formula & space group & system & functional & remark & result & expt. \\
\hline
triclinic Li$_{6}$SiS$_{4}$I$_{2}$ & P1 & species: SiI4 SiS2 & r²SCAN & - & energy to give off solid SiI4 2.94 eV per formula unit of SiI₄; mass that the first step gives off as SiI4 59.3 %; energy to give off solid SiS2 0.76 eV per formula unit of SiS₂; mass that the first step gives off as SiS2 20.4 % & - \\
tetragonal KCr$_{4}$O$_{8}$ & I4/m & - & r2SCAN+U & - & formation energy -2.19 eV/atom & - \\
MgIn2Se4 & R-3m & - & DD-r2SCANH with spin-orbit coupling & - & computed band gap 1.58 eV & - \\
orthorhombic Rh$_{2}$TaSbO$_{8}$ & Cmm2 & - & r²SCAN & - & density 7.87 g/cm³; energy above competing phases -1 meV/atom; cohesive energy 5.42 eV/atom & - \\
orthorhombic NiReCl$_{6}$ & Fdd2 & - & r2SCAN+rVV10 & - & largest atomic moment 1.79 μB; magnetisation 0.06 T; lead of parallel spins over the best other order -42.3 meV per magnetic atom & - \\
orthorhombic Bi$_{2}$O$_{3}$ & Cmc2$_{1}$ & - & r2SCAN+rVV10 & - & formation energy -1.24 eV/atom & Bi2O3 (P21/c): formation enthalpy = -577 kJ/mol, or -1.196 eV/atom (298 K) \\
monoclinic KAg$_{2}$F$_{7}$ & C2 & - & r²SCAN & - & net magnetic moment 0.00 μB/atom & - \\
monoclinic Na$_{2}$RhO$_{3}$ & C2/m & pH: 7 & a Pourbaix diagram (r2SCAN, with tabulated energies of ions and oxides) & - & driving force to decompose in water at pH 7 and 1.23 V 0.39 eV per atom; share of its atoms other than O and H that dissolve or leave as gas at pH 7 and 1.23 V 67 %; volume of the solids with oxygen that it turns into at pH 7 and 1.23 V, over its own 0.5 & - \\
monoclinic CaMn$_{2}$F$_{6}$ & C2/c & - & r²SCAN & - & formation energy -3.31 eV/atom & - \\
rhombohedral CaSi$_{5}$P$_{5}$F$_{2}$ & R3m & - & a learned potential, harmonic, on a structure that the potential relaxed and DFT didn't & - & lowest optical phonon at Γ (negative if imaginary) by a learned potential 17 cm⁻¹; highest phonon at Γ without the LO shift by a learned potential 554 cm⁻¹; lowest phonon among the waves that double the cell (negative if imaginary) by a learned potential 9 cm⁻¹; most imaginary phonon (negative, or 0 if there is none) by a learned potential 0 cm⁻¹; top of the phonon spectrum by a learned potential 554 cm⁻¹; mean phonon frequency by a learned potential 314 cm⁻¹ & - \\
hexagonal TaB$_{3}$ & P$\bar{6}$2m & - & r²SCAN & - & formation energy -0.20 eV/atom & - \\
monoclinic WS$_{2}$ & Pm & - & GGA-PBE & - & density 6.35 g/cm³; energy above competing phases 111 meV/atom; cohesive energy 5.56 eV/atom; states at Fermi level 0.18 per eV per atom & WS2 (P63/mmc): cohesive energy = 5.78 eV per atom; WS2 (tungstenite, hexagonal, P63/mmc): density = 7.5 g/cm³ (283 K) \\
cubic Ca$_{2}$BrCl$_{3}$ & Pn$\bar{3}$m & - & r²SCAN & - & electronic permittivity by r2SCAN 3.07 & - \\
tetragonal Cs$_{2}$CrSnCl$_{6}$ & I4/mmm & - & HSE06 & - & largest atomic moment 3.48 μB; magnetisation 0.15 T; lead of parallel spins over the best other order -1 meV per magnetic atom & - \\
Th2Rh3Ge & P63/mmc & - & r²SCAN & - & formation energy -0.90 eV/atom & - \\
Sc2InGa & P4/mmm & - & r²SCAN & - & net magnetic moment 0.00 μB/atom & - \\
monoclinic LiAlSi$_{2}$O$_{6}$ & C2 & - & r²SCAN & - & net magnetic moment 0.00 μB/atom & - \\
tetragonal SrEuCu$_{4}$O$_{4}$ & I$\bar{4}$m2 & - & r²SCAN & - & largest atomic moment 6.68 μB; magnetisation 0.57 T; size of the spin polarisation at Fermi level 98 %; lead of parallel spins over the best other order 3 meV per magnetic atom & - \\
Li3Fe2Si2O8 & P1 & - & r2SCAN+U & - & formation energy -2.42 eV/atom & - \\
cubic Pa$_{3}$Ir$_{3}$Sb$_{4}$ & I$\bar{4}$3d & - & r²SCAN & - & density 13.00 g/cm³; energy above competing phases -168 meV/atom; cohesive energy 5.97 eV/atom & - \\
NaTlSe2 & I-42d & - & HSEsol & - & formation energy -0.64 eV/atom & - \\
orthorhombic Li$_{2}$NiBN & Cmcm & - & GGA-PBE & - & formation energy -0.46 eV/atom & - \\
LiBeAs & P4/nmm & - & r²SCAN & - & computed band gap 1.42 eV & - \\
cubic MgRu$_{2}$Sn & Fm$\bar{3}$m & - & r²SCAN & the magnetic order is undecided & net magnetic moment 0.14 μB/atom & - \\